Simulation summary

formula	symmetry	system	theory	remark	result	measured
Ta2O5 (ditantalum pentoxide)	Pmm2	ε_[010] = -2.4%, uniaxial	HSEsol	-	computed energy gap 3.55 eV	unstrained Ta2O5 (Amm2): band gap 4.0 eV (powder, diffuse reflectance)
BiSbTe3	Cm	-	PET-OMAD-S+D3(BJ) (machine-learned potential)	-	energy difference ΔE with respect to the P2/m ordered configuration 0.053 meV/atom	-
Ge2Ga2Te5	P-3m1	-	GGA-PBEsol	-	D(E) averaged from about 0.2 eV below to about 0.2 eV above EF 0.372 states/eV per atom	-
O3-sodium cobalt oxide	-	ε_[1-100] = +1%, uniaxial	WC	doubtful	electron effective mass m* 1.09 mₑ	-
hexagonal barium metatitanate	-	(0001) plane strained biaxially by -3%	GGA-PBE	-	volume per atom 13.0 Å^3/atom	unstrained BaTiO3 (P63/mmc): volume 13.21 Å³/atom (296 K, diffraction)
Pb3Ti2SnO9	Pm	uniaxial ε_[010] = +1.6%, ε⊥ = 0	GGA-PBE	-	average distance from each atom to its closest neighbor 2.028 Å; minimum distance from Pb to its nearest neighbors 2.449 Å; longest Pb bond length in the first coordination shell 2.990 Å	-
BAlAsSb	R3m	-	GGA-PBEsol	-	density 4.726 g/cm3; average distance from each atom to its closest neighbor 2.230 Å; lattice parameter along the a axis 3.844 Å; cell parameter along the c axis 19.31 Å; B-site bond length averaged over the 4 nearest neighbours 2.277 Å	-
RhAgCd4	I4/mmm	-	MACE-MPA-0 (machine-learned potential)	-	volume per atom 23.2 Å^3/atom	-
15R-zinc monosulfide	-	-	GGA-PBEsol	-	mh* (harmonic average over directions) 0.390 mₑ	ZnS (phase not stated): hole mass 0.58 m_e
ZrSnS3Se	P3m1	ε_[1-100] = +1.5%, uniaxial	vdW-DF	-	mh* (harmonic average over directions) 0.316 mₑ	-
CaMgCl4	P4/mmm	-	PET-MAD-S 1.6 (machine-learned potential)	-	volume per atom 23.1 Å^3/atom	-
Au5Sb	R32	-	PET-OMat-S (machine-learned potential)	without LO-TO splitting	top zone-centre optical mode 126 cm^-1	-